Simulation summary

With r²SCAN+D4, we obtain for Ca₂CdRbCsO₄ in Cm (remark: doubtful) a harmonic mean of the directional hole effective masses of 2.539 m_0.

Calculations on CrB-type TaB (under biaxial strain of +1.6% in the (001) plane) with r2SCAN yield a cell parameter a of 3.329 angstrom, a b of 8.825 angstrom, a c of 3.126 angstrom, a ρ of 13.87 g/cm³, an average nearest-neighbor distance of 2.140 angstrom and a d_min(Ta–first shell) of 2.408 angstrom. In the lab, TaB (Cmcm) shows a = 3.276, b = 8.669, c = 3.157 Å (diffraction, on the paper's own axes). In the lab, unstrained TaB (Cmcm) shows a density of 14.3 g/cm³ (given as specific gravity).

Calculations on CaCd3Al in I4mm (at 2 GPa) with PBEsol yield a lowest q = 0 optical phonon frequency ν_opt (minus sign if imaginary) of 76.80 cm-1.

With SG4, we obtain for Fr2RbH3 in I4/mmm a bulk modulus K of 9 GPa.

With WC, we obtain for LiAu₃ in Fmmm a DOS within ~0.4 eV of EF of 0.237 states/eV per atom.

With PBEsol, we obtain for Ag₃Ni₂Zr in P6/mmm (using the ZrNi₂Zn₃ cell parameters) (remark: without LO-TO splitting) a top zone-centre optical mode of 451 cm-1.

With r2SCAN, we obtain for Ni₃Mo in Pm3̄n a ρ of 9.612 g/cm³, an average nearest-neighbor distance of 2.340 angstrom, a cell parameter a of 4.547 angstrom and a shortest interatomic distance involving Mo of 2.542 angstrom.

Calculations on MgBeZn2Se4 in P3m1 with r2SCAN yield a ρ of 4.482 g/cm³, an average nearest-neighbor distance of 2.388 angstrom, a cell parameter a of 3.957 angstrom, a c of 13.12 angstrom and an average Se-site bond length (4 nearest neighbors) of 2.437 angstrom.

Calculations on Mo₃SSe₄Te in Cm (under biaxial strain of -3.6% in the (100) plane) with rVV10 (remark: without LO-TO splitting) yield a top zone-centre optical mode of 381 cm-1.

Calculations on NbTaMo4 in Cmm2 with r²SCAN+D3(BJ)-ATM+SOC yield a calculated electronic band gap of 0.0 eV.

Calculations on Li₂H₄O₂BrI in Pmm2 (uniaxial strain ε = +0.5% along [001]) with PBEsol (remark: without LO-TO splitting) yield a top zone-centre optical mode of 3363 cm-1.

Calculations on W₂Ta in Cmcm with PBEsol yield a lowest q = 0 optical phonon frequency ν_opt (minus sign if imaginary) of 122.0 cm-1.

With optPBE-vdW, we obtain for InScSeTe2 in R-3m a ΔEf of -0.8 eV per atom.

Calculations on MgHgBeTe₃ in Imm2 with GAM yield a lowest q = 0 optical phonon frequency ν_opt (minus sign if imaginary) of 25.73 cm-1.

Calculations on ordered BaS₀.₂₅Se₀.₇₅ in P4/mmm with r2SCAN yield a calculated electronic band gap of 2.4 eV.

Calculations on Ca₂LiNSe in P4/mmm with LAK yield a mean atomic volume of 19 A^3/atom.